Crystal & Symmetry & System & experiment & Method & Remark & Result \\
\hline
B11 TiAu & P4/nmm & - & TiAu (Pm-3m): volume = 17.23 Å³/atom (diffraction) & LDA & - & mean atomic volume 16 Å^3/atom \\
hcp zinc metal & P6₃/mmc & - & plasma energy = 10.01 eV, plasma energy = 10 eV & r2SCAN & - & mean density of states in a window of roughly ±0.2 eV centred on EF 0.183 states/eV per atom; average band velocity magnitude at EF 15.25 10⁵ m/s; direction-averaged Drude plasma frequency 9.151 eV; unscreened plasma energy in the basal plane 8.581 eV; unscreened plasma frequency along c 10.20 eV; direction-averaged ρλ 9.545 10⁻¹⁶ Ω m² \\
Ti2MoCN2 & I4/mmm & - & - & r2SCAN & - & C33 601.9 GPa; C44 146.5 GPa; direction-averaged Drude plasma frequency 6.376 eV; unscreened plasma energy in the basal plane 7.647 eV; unscreened plasma frequency along c 2.231 eV; direction-averaged ρλ 7.898 10⁻¹⁶ Ω m² \\
2H-LiNbS₂ & - & 12 GPa & - & PBEsol & - & hole eff. mass (directional harmonic avg.) 0.506 mₑ \\
halite (table salt) & - & +0.75% equibiaxial strain in (001) & NaCl (Fm-3m): highest zone-centre phonon = 164 cm⁻¹ (film, far-infrared transmission) & PBEsol & without LO-TO splitting & highest-frequency Γ mode without LO–TO splitting 176 cm^-1 \\
C1 N1 Nb1 V1 & P3m1 & - & - & PBE & doubtful: it includes the strain energy of another functional's geometry & E_form -0.7 eV atom⁻¹ \\
In2 Li1 Ru1 & Fm-3m & - & volume = 16.69 Å³/atom (diffraction) & LDA & - & mean atomic volume 16 Å^3/atom \\
K3BrO & Pm-3m & - & - & PBE & - & theoretical Eg (direct) 0.899 eV \\
Al1 N4 Sc2 Y1 & Cmmm & - & - & PET-OMAD-S+D3(BJ) (machine-learned potential) & - & mean atomic volume 11 Å^3/atom \\
Ag1 Al2 Ti1 & P4/mmm & - & - & PBE & - & mean density of states in a window of roughly ±0.2 eV centred on EF 0.487 states/eV per atom; average band velocity magnitude at EF 4.532 10⁵ m/s \\
TiNb2CN2 & I4/mmm & - & - & RPBE & doubtful: it includes the strain energy of another functional's geometry & E_form -0.9 eV atom⁻¹ \\
Ge3Si & P-4m2 & +3% biaxial strain in the (001) plane & - & PBEsol & - & C44 61.41 GPa; total energy per atom referenced to zero strain 15.88 meV/atom; mean biaxial stress (tension positive) 3.677 GPa; VRH Poisson's ratio 0.189; vL (polycrystal) 5.323 km s⁻¹; polycrystalline transverse sound velocity 3.298 km s⁻¹ \\
zinc blende aluminium nitride & - & - & AlN (F-43m): highest zone-centre phonon = 646 cm⁻¹ (film, infrared spectroscopic ellipsometry) & optB86b-vdW & without LO-TO splitting & highest-frequency Γ mode without LO–TO splitting 649 cm^-1 \\
Ga3 La1 Rh1 & I4mm & - & - & PET-OMat-S (machine-learned potential) & - & VRH shear modulus G 23.29 GPa; E_VRH 63.53 GPa; C11 110.3 GPa; C12 45.37 GPa; C13 69.23 GPa; C33 123.3 GPa \\
Al1 B1 N2 & R3m & - & - & PBEsol & - & compression modulus 256 GPa \\
half-Heusler ZrNiGe & F-43m & - & - & PBEsol & - & mean atomic volume 16 Å^3/atom \\
Ca1 P2 Zn2 & P-3m1 & - & thermal conductivity = 3.3 W/(m K) (295 K, experimental lattice thermal conductivity) & PET-OMat-S (machine-learned potential) & - & mean κ_lat (T = 300 K) 4.945 W/mK; lattice thermal conductivity perpendicular to the c axis at 300 K 5.366 W/mK; lattice thermal conductivity κL along c at 300 K 4.103 W/mK; orientation-averaged phonon thermal conductivity at 300 K for isotopically pure material 5.082 W/mK \\
B2 RuGa & Pm-3m & with the lattice vectors of RuAl & - & PET-OMAD-S (machine-learned potential) & - & compression modulus 221 GPa \\
S1 Te1 Zn2 & P3m1 & +1% equibiaxial strain in (0001) & - & Stillinger-Weber (force field) & - & mean atomic volume 25 Å^3/atom \\
Be1 Se1 Te1 Zn1 & R3m & uniaxial strain ε = +3% along [0001] & - & PBEsol & - & VRH shear modulus G 34.14 GPa; E_VRH 85.67 GPa; C11 112.1 GPa; C12 36.70 GPa; C13 26.89 GPa \\
Ga1 In1 Se4 Zn1 & I-4 & - & - & PET-OMAD-S (machine-learned potential) & - & VRH shear modulus G 21.64 GPa; E_VRH 54.41 GPa; C11 56.69 GPa; C12 33.10 GPa; C13 26.18 GPa; C33 53.01 GPa \\
fluorite-type barium dichloride & - & - & - & PBEsol & - & VRH shear modulus G 12.94 GPa; E_VRH 34.41 GPa; C11 56.19 GPa; C12 22.42 GPa; C44 10.82 GPa \\
As1 H6 Li1 & R-3 & - & - & LDA & - & lowest optical phonon frequency at Γ (imaginary shown as negative) 227.3 cm^-1 \\
Si1 Sn1 & P3m1 & - & - & HSE06 & - & theoretical Eg (direct) 1.159 eV \\